[PET-MAD-S 1.6 (machine-learned potential)] cubic NiZnZr6 (Pm-3), ε_[111] = +0.8%, uniaxial: mean atomic volume = 20.2 A^3/atom
[optB86b-vdW] orthorhombic HfSi4TaTi2 (Pmmm): calculated band-gap energy = 0.00 eV
[DFT (PBEsol)] cubic perovskite potassium niobate, +2% biaxial strain parallel to (001): mean atomic volume = 13.0 A^3/atom; vs experiment: unstrained KNbO3 (P4mm): volume 12.98 Å³/atom (diffraction)
[GW (G₀W₀@PBE)] rock-salt LiBr (Fm-3m): calculated band-gap energy = 7.38 eV; vs experiment: band gap 7.6 eV (rock salt, mostly low-temperature values)
[r2SCAN meta-GGA] orthorhombic Hg5S3SeTe (Imm2): density ρ = 7.579 g/cm3, mean distance to the closest neighbouring atom = 2.629 Å, unit-cell parameter a = 4.350 Å, b-axis lattice constant = 4.351 Å, unit-cell edge length c = 30.23 Å, average distance from the Hg site to its 4 nearest neighbors = 2.651 Å
[PBE+D3(BJ)] hexagonal ZnGeN2 (zinc germanium nitride) (P-6m2), external pressure of 8 GPa: mean atomic volume = 11.8 A^3/atom; vs experiment: ZnGeN2 (Pna21) at ambient pressure: volume 11.40 Å³/atom (diffraction)
[PET-MAD-S 1.6 (machine-learned potential)] trigonal Pb3Pd2 (P-3m1): VRH shear modulus G = 12.87 GPa, VRH Young's modulus = 36.28 GPa, C11 = 82.82 GPa, C12 = 55.29 GPa, C13 = 62.62 GPa, C33 = 75.22 GPa
[SevenNet-0 (machine-learned potential)] rhombohedral GaInO3 (R3c): mean atomic volume = 11.5 A^3/atom; vs experiment: GaInO3 (P63/mmc): volume 11.42 Å³/atom (diffraction)
[DFT (PBE)] monoclinic CdHgMg2Te4 (Cm), +1% biaxial strain parallel to (010): mean atomic volume = 35.9 A^3/atom
[PET-MAD-S 1.6 (machine-learned potential)] cubic TiN (titanium nitride) (Fm-3m), constrained to the HfN lattice: VRH shear modulus G = 94.84 GPa, VRH Young's modulus = 222.3 GPa, C11 = 202.3 GPa, C12 = 68.37 GPa, C44 = 119.7 GPa, Poisson's ratio from the Hill-averaged bulk and shear moduli = 0.172; vs experiment: unstrained TiN (cubic, Fm-3m): shear modulus 192 GPa, Young's modulus 370 GPa, Poisson's ratio 0.19
[r2SCAN meta-GGA] cubic perovskite PbMoO3 (Pm-3m): mean atomic volume = 12.8 A^3/atom
[DFT-LDA] rhombohedral ordered Hg0.5Zn0.5Se (R3m), +2% biaxial strain parallel to (0001), zero out-of-plane strain: calculated band-gap energy = 0.00 eV
[DFT (PBE)] hexagonal GeSe (germanium selenide) (P63/mmc) (remark: doubtful: it includes the strain energy of another functional's geometry): energy difference ΔE vs. the rock salt (B1) structure = 68.86 meV atom⁻¹
[GFN1-xTB (tight binding)] hexagonal AlB5P6 (P-62m): calculated band-gap energy = 0.20 eV
[rev-vdW-DF2] tetragonal GeMgO2 (P4mm), external pressure of 1.5 GPa: mean atomic volume = 13.6 A^3/atom
[PBE+D3(BJ)] hexagonal SnS2 (tin disulfide) (P63/mmc): density ρ = 4.580 g/cm3, mean distance to the closest neighbouring atom = 2.624 Å, unit-cell parameter a = 3.586 Å, unit-cell edge length c = 11.90 Å, smallest separation between any tin atom and another atom = 2.624 Å; vs experiment: SnS2 (P-3m1): density 4.5 g/cm³ (288 to 298 K)